DFT results

Within PBEsol, harmonic, monoclinic Na₂CaPbO₄ (No. 13) is found to have a lowest zone-centre optic phonon wavenumber calculated with PBEsol (negative when imaginary) of 82 cm⁻¹, a highest Γ-point phonon frequency without LO-TO splitting (PBEsol) of 478 cm⁻¹, a PBEsol-calculated frequency of the lowest-lying cell-doubling phonon (negative for an unstable mode) of 53 cm⁻¹, a largest imaginary phonon frequency from PBEsol (shown as negative, 0 if none) of 0 cm⁻¹, an ω_max (PBEsol phonons) of 514 cm⁻¹ and an average phonon frequency (PBEsol) of 266 cm⁻¹.
Within PBEsol, harmonic, hexagonal NaSrP (No. 194) (element: Sr) is found to have a lowest zone-centre optic phonon wavenumber calculated with PBEsol (negative when imaginary) of -54 cm⁻¹, a highest Γ-point phonon frequency without LO-TO splitting (PBEsol) of 285 cm⁻¹, a PBEsol-calculated frequency of the lowest-lying cell-doubling phonon (negative for an unstable mode) of -69 cm⁻¹, a largest imaginary phonon frequency from PBEsol (shown as negative, 0 if none) of -69 cm⁻¹ and an ω_max (PBEsol phonons) of 322 cm⁻¹.
triclinic RbInSn₂Se₆ (No. 1) (element: Rb) was studied in PBEsol, harmonic, where its lowest zone-centre optic phonon wavenumber calculated with PBEsol (negative when imaginary) equals 34 cm⁻¹, its highest Γ-point phonon frequency without LO-TO splitting (PBEsol) equals 240 cm⁻¹, its PBEsol-calculated frequency of the lowest-lying cell-doubling phonon (negative for an unstable mode) equals 18 cm⁻¹, its ω_max (PBEsol phonons) equals 250 cm⁻¹, its average phonon frequency (PBEsol) equals 118 cm⁻¹ and its ratio of upper to lower edge frequency of the lowest phonon band gap (PBEsol, 1 if no gap) equals 1.59.
In the lab, Pb2MgTeO6 (Fm-3m) shows a highest zone-centre phonon of 761 cm⁻¹ (powder, Raman). Within PBEsol, harmonic, double perovskite Pb₂MgTeO₆ (No. 225) (element: Pb) is found to have a lowest zone-centre optic phonon wavenumber calculated with PBEsol (negative when imaginary) of -117 cm⁻¹, a highest Γ-point phonon frequency without LO-TO splitting (PBEsol) of 753 cm⁻¹, a PBEsol-calculated frequency of the lowest-lying cell-doubling phonon (negative for an unstable mode) of -101 cm⁻¹, a largest imaginary phonon frequency from PBEsol (shown as negative, 0 if none) of -117 cm⁻¹, an ω_max (PBEsol phonons) of 753 cm⁻¹ and an octahedral tilt mode frequency (PBEsol, negative if imaginary) of -117 cm⁻¹.
tetragonal YScPdCu (No. 129) was studied in PBEsol, harmonic, where its lowest zone-centre optic phonon wavenumber calculated with PBEsol (negative when imaginary) equals 32 cm⁻¹, its highest Γ-point phonon frequency without LO-TO splitting (PBEsol) equals 230 cm⁻¹, its PBEsol-calculated frequency of the lowest-lying cell-doubling phonon (negative for an unstable mode) equals 37 cm⁻¹, its largest imaginary phonon frequency from PBEsol (shown as negative, 0 if none) equals 0 cm⁻¹, its ω_max (PBEsol phonons) equals 237 cm⁻¹ and its average phonon frequency (PBEsol) equals 123 cm⁻¹.
Within PBEsol, harmonic, cubic ErIr₂In (No. 225) is found to have a lowest zone-centre optic phonon wavenumber calculated with PBEsol (negative when imaginary) of 125 cm⁻¹, a highest Γ-point phonon frequency without LO-TO splitting (PBEsol) of 162 cm⁻¹, a PBEsol-calculated frequency of the lowest-lying cell-doubling phonon (negative for an unstable mode) of 66 cm⁻¹, a largest imaginary phonon frequency from PBEsol (shown as negative, 0 if none) of 0 cm⁻¹, an ω_max (PBEsol phonons) of 194 cm⁻¹ and an average phonon frequency (PBEsol) of 125 cm⁻¹.
hexagonal LaGa₂ (No. 191) was studied in PBEsol, harmonic, where its lowest zone-centre optic phonon wavenumber calculated with PBEsol (negative when imaginary) equals 56 cm⁻¹, its highest Γ-point phonon frequency without LO-TO splitting (PBEsol) equals 246 cm⁻¹, its PBEsol-calculated frequency of the lowest-lying cell-doubling phonon (negative for an unstable mode) equals -16 cm⁻¹, its largest imaginary phonon frequency from PBEsol (shown as negative, 0 if none) equals -16 cm⁻¹ and its ω_max (PBEsol phonons) equals 249 cm⁻¹.
tetragonal LiYBe₂F₈ (No. 119) was studied in PBEsol, harmonic, where its lowest zone-centre optic phonon wavenumber calculated with PBEsol (negative when imaginary) equals 70 cm⁻¹, its highest Γ-point phonon frequency without LO-TO splitting (PBEsol) equals 845 cm⁻¹, its PBEsol-calculated frequency of the lowest-lying cell-doubling phonon (negative for an unstable mode) equals 44 cm⁻¹, its largest imaginary phonon frequency from PBEsol (shown as negative, 0 if none) equals 0 cm⁻¹, its ω_max (PBEsol phonons) equals 962 cm⁻¹ and its average phonon frequency (PBEsol) equals 346 cm⁻¹.
Within PBEsol, harmonic, trigonal Li₂SrS₂ (No. 164) is found to have a lowest zone-centre optic phonon wavenumber calculated with PBEsol (negative when imaginary) of 157 cm⁻¹, a highest Γ-point phonon frequency without LO-TO splitting (PBEsol) of 390 cm⁻¹, a PBEsol-calculated frequency of the lowest-lying cell-doubling phonon (negative for an unstable mode) of 64 cm⁻¹, a largest imaginary phonon frequency from PBEsol (shown as negative, 0 if none) of 0 cm⁻¹, an ω_max (PBEsol phonons) of 459 cm⁻¹ and an average phonon frequency (PBEsol) of 235 cm⁻¹.
Within PBEsol, harmonic, rhombohedral BiAlO₃ (element: Bi) is found to have a lowest zone-centre optic phonon wavenumber calculated with PBEsol (negative when imaginary) of 81 cm⁻¹, a highest Γ-point phonon frequency without LO-TO splitting (PBEsol) of 718 cm⁻¹, a PBEsol-calculated frequency of the lowest-lying cell-doubling phonon (negative for an unstable mode) of 56 cm⁻¹, a largest imaginary phonon frequency from PBEsol (shown as negative, 0 if none) of 0 cm⁻¹, an ω_max (PBEsol phonons) of 718 cm⁻¹ and an average phonon frequency (PBEsol) of 349 cm⁻¹.
Within PBEsol, harmonic, rhombohedral SrTa₂O₃(BO₃)₂ (No. 155) is found to have a lowest zone-centre optic phonon wavenumber calculated with PBEsol (negative when imaginary) of 88 cm⁻¹, a highest Γ-point phonon frequency without LO-TO splitting (PBEsol) of 1212 cm⁻¹, an ω_max (PBEsol phonons) of 1325 cm⁻¹, an average phonon frequency (PBEsol) of 466 cm⁻¹, a ratio of upper to lower edge frequency of the lowest phonon band gap (PBEsol, 1 if no gap) of 1.23 and an E_ZPE from PBEsol phonons of 86.6 meV/atom.
Within PBEsol, harmonic, trigonal Li₁₀Ca₂O₇ (No. 164) is found to have a lowest zone-centre optic phonon wavenumber calculated with PBEsol (negative when imaginary) of 95 cm⁻¹, a highest Γ-point phonon frequency without LO-TO splitting (PBEsol) of 697 cm⁻¹, a PBEsol-calculated frequency of the lowest-lying cell-doubling phonon (negative for an unstable mode) of 46 cm⁻¹, a largest imaginary phonon frequency from PBEsol (shown as negative, 0 if none) of 0 cm⁻¹, an ω_max (PBEsol phonons) of 708 cm⁻¹ and an average phonon frequency (PBEsol) of 394 cm⁻¹.
Within PBEsol, harmonic, hexagonal NaBaSb (No. 189) is found to have a lowest zone-centre optic phonon wavenumber calculated with PBEsol (negative when imaginary) of 66 cm⁻¹, a highest Γ-point phonon frequency without LO-TO splitting (PBEsol) of 177 cm⁻¹, a PBEsol-calculated frequency of the lowest-lying cell-doubling phonon (negative for an unstable mode) of 35 cm⁻¹, a largest imaginary phonon frequency from PBEsol (shown as negative, 0 if none) of 0 cm⁻¹, an ω_max (PBEsol phonons) of 180 cm⁻¹ and an average phonon frequency (PBEsol) of 101 cm⁻¹.
Within PBEsol, harmonic, LiErS2 (P63mc) is found to have a lowest zone-centre optic phonon wavenumber calculated with PBEsol (negative when imaginary) of 28 cm⁻¹, a highest Γ-point phonon frequency without LO-TO splitting (PBEsol) of 388 cm⁻¹, a PBEsol-calculated frequency of the lowest-lying cell-doubling phonon (negative for an unstable mode) of 19 cm⁻¹, a largest imaginary phonon frequency from PBEsol (shown as negative, 0 if none) of 0 cm⁻¹, an ω_max (PBEsol phonons) of 388 cm⁻¹ and an average phonon frequency (PBEsol) of 197 cm⁻¹.
hexagonal ZrAl (No. 187) was studied in PBEsol, harmonic, where its lowest zone-centre optic phonon wavenumber calculated with PBEsol (negative when imaginary) equals 84 cm⁻¹, its highest Γ-point phonon frequency without LO-TO splitting (PBEsol) equals 423 cm⁻¹, its PBEsol-calculated frequency of the lowest-lying cell-doubling phonon (negative for an unstable mode) equals 47 cm⁻¹, its largest imaginary phonon frequency from PBEsol (shown as negative, 0 if none) equals 0 cm⁻¹, its ω_max (PBEsol phonons) equals 423 cm⁻¹ and its average phonon frequency (PBEsol) equals 203 cm⁻¹.
Within PBEsol, harmonic, Sr3Al2C12 (P-6m2) (element: C) is found to have a lowest zone-centre optic phonon wavenumber calculated with PBEsol (negative when imaginary) of 51 cm⁻¹, a highest Γ-point phonon frequency without LO-TO splitting (PBEsol) of 1480 cm⁻¹, a PBEsol-calculated frequency of the lowest-lying cell-doubling phonon (negative for an unstable mode) of 27 cm⁻¹, a largest imaginary phonon frequency from PBEsol (shown as negative, 0 if none) of 0 cm⁻¹, an ω_max (PBEsol phonons) of 1480 cm⁻¹ and an average phonon frequency (PBEsol) of 650 cm⁻¹.
tetragonal KH₄F₅ (No. 89) was studied in PBEsol, harmonic, where its lowest zone-centre optic phonon wavenumber calculated with PBEsol (negative when imaginary) equals 44 cm⁻¹, its highest Γ-point phonon frequency without LO-TO splitting (PBEsol) equals 3351 cm⁻¹, its PBEsol-calculated frequency of the lowest-lying cell-doubling phonon (negative for an unstable mode) equals 29 cm⁻¹, its largest imaginary phonon frequency from PBEsol (shown as negative, 0 if none) equals 0 cm⁻¹, its ω_max (PBEsol phonons) equals 3354 cm⁻¹ and its average phonon frequency (PBEsol) equals 738 cm⁻¹.
monoclinic BeP₂O₆ (beryllium polyphosphate) (No. 5) was studied in PBEsol, harmonic, where its lowest zone-centre optic phonon wavenumber calculated with PBEsol (negative when imaginary) equals 127 cm⁻¹, its highest Γ-point phonon frequency without LO-TO splitting (PBEsol) equals 1306 cm⁻¹, its PBEsol-calculated frequency of the lowest-lying cell-doubling phonon (negative for an unstable mode) equals 38 cm⁻¹, its largest imaginary phonon frequency from PBEsol (shown as negative, 0 if none) equals 0 cm⁻¹, its ω_max (PBEsol phonons) equals 1324 cm⁻¹ and its average phonon frequency (PBEsol) equals 571 cm⁻¹.
Within PBEsol, harmonic, rhombohedral PbMgO₃ (No. 161) is found to have a lowest zone-centre optic phonon wavenumber calculated with PBEsol (negative when imaginary) of 129 cm⁻¹, a highest Γ-point phonon frequency without LO-TO splitting (PBEsol) of 563 cm⁻¹, a PBEsol-calculated frequency of the lowest-lying cell-doubling phonon (negative for an unstable mode) of 77 cm⁻¹, a largest imaginary phonon frequency from PBEsol (shown as negative, 0 if none) of 0 cm⁻¹, an ω_max (PBEsol phonons) of 585 cm⁻¹ and an average phonon frequency (PBEsol) of 328 cm⁻¹.
cubic ZrMnRh₂ (No. 225) was studied in PBEsol, harmonic, where its lowest zone-centre optic phonon wavenumber calculated with PBEsol (negative when imaginary) equals 164 cm⁻¹, its highest Γ-point phonon frequency without LO-TO splitting (PBEsol) equals 210 cm⁻¹, its PBEsol-calculated frequency of the lowest-lying cell-doubling phonon (negative for an unstable mode) equals 92 cm⁻¹, its largest imaginary phonon frequency from PBEsol (shown as negative, 0 if none) equals 0 cm⁻¹, its ω_max (PBEsol phonons) equals 252 cm⁻¹ and its average phonon frequency (PBEsol) equals 163 cm⁻¹.
Within PBEsol, harmonic, tetragonal RbCdIn₂P₃ (No. 131) (element: Rb) is found to have a lowest zone-centre optic phonon wavenumber calculated with PBEsol (negative when imaginary) of 16 cm⁻¹, a highest Γ-point phonon frequency without LO-TO splitting (PBEsol) of 368 cm⁻¹, a PBEsol-calculated frequency of the lowest-lying cell-doubling phonon (negative for an unstable mode) of -8 cm⁻¹, a largest imaginary phonon frequency from PBEsol (shown as negative, 0 if none) of -8 cm⁻¹ and an ω_max (PBEsol phonons) of 368 cm⁻¹.
Ba2YInO5 (Ima2) was studied in PBEsol, harmonic, where its lowest zone-centre optic phonon wavenumber calculated with PBEsol (negative when imaginary) equals 61 cm⁻¹, its highest Γ-point phonon frequency without LO-TO splitting (PBEsol) equals 661 cm⁻¹, its PBEsol-calculated frequency of the lowest-lying cell-doubling phonon (negative for an unstable mode) equals 36 cm⁻¹, its largest imaginary phonon frequency from PBEsol (shown as negative, 0 if none) equals 0 cm⁻¹, its ω_max (PBEsol phonons) equals 661 cm⁻¹ and its average phonon frequency (PBEsol) equals 246 cm⁻¹.
tetragonal Li₃AlP₂ (No. 122) was studied in PBEsol, harmonic, where its lowest zone-centre optic phonon wavenumber calculated with PBEsol (negative when imaginary) equals 178 cm⁻¹, its highest Γ-point phonon frequency without LO-TO splitting (PBEsol) equals 486 cm⁻¹, its PBEsol-calculated frequency of the lowest-lying cell-doubling phonon (negative for an unstable mode) equals 121 cm⁻¹, its largest imaginary phonon frequency from PBEsol (shown as negative, 0 if none) equals 0 cm⁻¹, its ω_max (PBEsol phonons) equals 486 cm⁻¹ and its average phonon frequency (PBEsol) equals 304 cm⁻¹.
Within PBEsol, harmonic, tetragonal KMgInAs₂ (No. 119) (element: K) is found to have a lowest zone-centre optic phonon wavenumber calculated with PBEsol (negative when imaginary) of 62 cm⁻¹, a highest Γ-point phonon frequency without LO-TO splitting (PBEsol) of 263 cm⁻¹, a PBEsol-calculated frequency of the lowest-lying cell-doubling phonon (negative for an unstable mode) of 16 cm⁻¹, a largest imaginary phonon frequency from PBEsol (shown as negative, 0 if none) of 0 cm⁻¹, an ω_max (PBEsol phonons) of 288 cm⁻¹ and an average phonon frequency (PBEsol) of 136 cm⁻¹.
cubic Co₄Be₃B (No. 229) (element: B) was studied in PBEsol, harmonic, where its lowest zone-centre optic phonon wavenumber calculated with PBEsol (negative when imaginary) equals 115 cm⁻¹, its highest Γ-point phonon frequency without LO-TO splitting (PBEsol) equals 580 cm⁻¹, its PBEsol-calculated frequency of the lowest-lying cell-doubling phonon (negative for an unstable mode) equals 140 cm⁻¹, its largest imaginary phonon frequency from PBEsol (shown as negative, 0 if none) equals 0 cm⁻¹, its ω_max (PBEsol phonons) equals 580 cm⁻¹ and its average phonon frequency (PBEsol) equals 362 cm⁻¹.
rhombohedral RbBiHf₂O₆ (No. 146) was studied in PBEsol, harmonic, where its lowest zone-centre optic phonon wavenumber calculated with PBEsol (negative when imaginary) equals 76 cm⁻¹, its highest Γ-point phonon frequency without LO-TO splitting (PBEsol) equals 782 cm⁻¹, its PBEsol-calculated frequency of the lowest-lying cell-doubling phonon (negative for an unstable mode) equals 45 cm⁻¹, its largest imaginary phonon frequency from PBEsol (shown as negative, 0 if none) equals 0 cm⁻¹, its ω_max (PBEsol phonons) equals 789 cm⁻¹ and its average phonon frequency (PBEsol) equals 286 cm⁻¹.
Within PBEsol, harmonic, tetragonal BaMg₂Sb₂ (No. 139) (element: Ba) is found to have a lowest zone-centre optic phonon wavenumber calculated with PBEsol (negative when imaginary) of 56 cm⁻¹, a highest Γ-point phonon frequency without LO-TO splitting (PBEsol) of 261 cm⁻¹, a PBEsol-calculated frequency of the lowest-lying cell-doubling phonon (negative for an unstable mode) of 28 cm⁻¹, a largest imaginary phonon frequency from PBEsol (shown as negative, 0 if none) of 0 cm⁻¹, an ω_max (PBEsol phonons) of 298 cm⁻¹ and an average phonon frequency (PBEsol) of 135 cm⁻¹.
monoclinic LiBO₂ (lithium metaborate) (No. 14) was studied in PBEsol, harmonic, where its lowest zone-centre optic phonon wavenumber calculated with PBEsol (negative when imaginary) equals 95 cm⁻¹, its highest Γ-point phonon frequency without LO-TO splitting (PBEsol) equals 1467 cm⁻¹, its PBEsol-calculated frequency of the lowest-lying cell-doubling phonon (negative for an unstable mode) equals 43 cm⁻¹, its largest imaginary phonon frequency from PBEsol (shown as negative, 0 if none) equals 0 cm⁻¹, its ω_max (PBEsol phonons) equals 1566 cm⁻¹ and its average phonon frequency (PBEsol) equals 583 cm⁻¹.
Within PBEsol, harmonic, cubic Y₂RuGa₆ (No. 225) is found to have a lowest zone-centre optic phonon wavenumber calculated with PBEsol (negative when imaginary) of 102 cm⁻¹, a highest Γ-point phonon frequency without LO-TO splitting (PBEsol) of 260 cm⁻¹, a PBEsol-calculated frequency of the lowest-lying cell-doubling phonon (negative for an unstable mode) of -28 cm⁻¹, a largest imaginary phonon frequency from PBEsol (shown as negative, 0 if none) of -28 cm⁻¹ and an ω_max (PBEsol phonons) of 274 cm⁻¹.
Lu2Rh3Ge (P63/mmc) was studied in PBEsol, harmonic, where its lowest zone-centre optic phonon wavenumber calculated with PBEsol (negative when imaginary) equals 60 cm⁻¹, its highest Γ-point phonon frequency without LO-TO splitting (PBEsol) equals 288 cm⁻¹, its PBEsol-calculated frequency of the lowest-lying cell-doubling phonon (negative for an unstable mode) equals 39 cm⁻¹, its largest imaginary phonon frequency from PBEsol (shown as negative, 0 if none) equals 0 cm⁻¹, its ω_max (PBEsol phonons) equals 288 cm⁻¹ and its average phonon frequency (PBEsol) equals 137 cm⁻¹.
Measurements on MgV2O6 (monoclinic brannerite-type, C2/m) find a highest zone-centre phonon of 922 cm⁻¹ (powder, 300 K, Raman). tetragonal MgV₂O₆ (magnesium metavanadate) (No. 139) was studied in PBEsol, harmonic, where its lowest zone-centre optic phonon wavenumber calculated with PBEsol (negative when imaginary) equals 2 cm⁻¹, its highest Γ-point phonon frequency without LO-TO splitting (PBEsol) equals 1025 cm⁻¹, its PBEsol-calculated frequency of the lowest-lying cell-doubling phonon (negative for an unstable mode) equals -6 cm⁻¹ and its ω_max (PBEsol phonons) equals 1036 cm⁻¹.
rhombohedral ScTiN₂ (No. 166) was studied in PBEsol, harmonic, where its lowest zone-centre optic phonon wavenumber calculated with PBEsol (negative when imaginary) equals 228 cm⁻¹, its highest Γ-point phonon frequency without LO-TO splitting (PBEsol) equals 633 cm⁻¹, its PBEsol-calculated frequency of the lowest-lying cell-doubling phonon (negative for an unstable mode) equals 163 cm⁻¹, its largest imaginary phonon frequency from PBEsol (shown as negative, 0 if none) equals 0 cm⁻¹, its ω_max (PBEsol phonons) equals 633 cm⁻¹ and its average phonon frequency (PBEsol) equals 398 cm⁻¹.